With r2SCAN, we obtain for monoclinic Cu5V2O10(001) surface in No. 14 (outermost layer Cu, subsurface 2 O, CuO and CuVO, from the bulk band edges) an ionization potential of 6.24 eV.
Calculations on high-pressure delta-vanadium(V) oxide(001) surface (outermost layer O, subsurface O, from the bulk band edges) with HSE06 yield an ionization potential of 8.57 eV.
With HSE06, we obtain for the (110) surface of Li5La5Si4N12 in P-4b2 (ending in half a plane of La4N4 over N, from the bulk band edges) an ionization potential of 3.90 eV.
Calculations on double perovskite calcium orthotellurate(001) surface (outermost layer O, subsurface Ca, from the bulk band edges) with HSE06 yield an ionization potential of 6.18 eV.
Calculations on the (010) surface of Pd(SeO3)2 in P21/c (ending in O over O, Se, O and Pd, from the bulk band edges) with r2SCAN yield an ionization potential of 9.35 eV.
With r2SCAN, we obtain for the (001) surface of LaCuS2 in P21/c (ending in half a plane of S over Cu, from the bulk band edges) an ionization potential of 4.99 eV.
Calculations on rocksalt lead(II) selenide(210) surface (outermost layer a half-occupied layer of PbSe, subsurface PbSe, from the bulk band edges) with r2SCAN+rVV10 yield an ionization potential of 4.51 eV.
Calculations on β-zinc tetraborate(010) surface (outermost layer O, subsurface 2 B (out of B2O4), Zn, 4 O (out of B2O4) and 2 O, from the bulk band edges) with r2SCAN yield an ionization potential of 6.79 eV.
Calculations on monoclinic Ca2(O2)F2(11-1) surface in No. 12 (outermost layer F, subsurface O, from the bulk band edges) with HSE06 yield an ionization potential of 6.31 eV.
With HSE06, we obtain for tetragonal MgGa2SnN4(110) surface in No. 121 (outermost layer MgSnN2, subsurface Ga2N2, from the bulk band edges) an ionization potential of 5.57 eV.
With r2SCAN, we obtain for cubic NiCoCr4S8(100) surface in No. 216 (outermost layer Cr2S4, subsurface Co, Cr2S4 and Ni, from the bulk band edges) an ionization potential of 6.01 eV.
When Ta3N5 (orthorhombic, Cmcm) is measured, the ionisation energy is 6.2 eV (nanostructure, UPS). With HSE06, we obtain for anosovite-type tantalum(V) nitride(100) surface (outermost layer Ta3N5, subsurface Ta3N5, from the bulk band edges) an ionization potential of 6.07 eV.
With r2SCAN, we obtain for cubic Ru2HfSi(100) surface in No. 225 (outermost layer a half-occupied layer of Ru, subsurface HfSi, from the bulk band edges) an ionization potential of 3.24 eV.
Calculations on the (100) surface of Sr3BiP in Pnma (ending in 2 Sr over Bi, from the bulk band edges) with HSE06 yield an ionization potential of 2.61 eV.
With HSE06, we obtain for monoclinic CoGa2F9(110) surface in No. 12 (outermost layer a half-occupied layer of F, subsurface CoF, from the bulk band edges) an ionization potential of 11.28 eV.
With HSE06, we obtain for the (100) surface of orthorhombic PZT 40/60 (Pb5Zr2Ti3O15) in No. 25 (outermost layer Pb5O5, subsurface Zr2Ti3O10, from the bulk band edges) an ionization potential of 5.31 eV.